According to HSE, Mg₄SeTe₃ (space group No. 160) has a computed smallest direct gap of 2.799 eV. According to HSE, the (010) surface of ZrTiTe3 (space group P21/m) (7.6 Å film) has a computed smallest direct gap of 0.529 eV. According to HSE, LaVO₄ (space group No. 125) has a computed smallest direct gap of 4.174 eV. As measured, PbSe (rocksalt, Fm-3m) has a smallest direct gap of 0.29 eV (300 K, direct). At the sX-LDA level, PbSe (space group No. 194) (remark: doubtful: the gap is so narrow that the bands may be crossed or inverted) shows a computed smallest direct gap of 0.030 eV. When BiSeI (Pnma) is measured, the smallest direct gap is 1.39 eV (film, room-temperature photoluminescence peak). According to TASK, a sheet of BiSeI (space group P21/m) (3 layers) has a computed smallest direct gap of 2.678 eV. At the HISS level, a Rh₂MoO₆(001) slab (space group No. 136) (slab thickness = 13.5 Å) (remark: doubtful) shows a computed smallest direct gap of 1.171 eV. At the HSE level, the (010) surface of MgCd3S2Te2 (space group Cm) (8.7 Å film) shows a computed smallest direct gap of 2.651 eV. According to r²SCAN, the (100) surface of In4AlAs2Sb3 (space group Imm2) (6.6 Å film) has a computed smallest direct gap of 0.786 eV.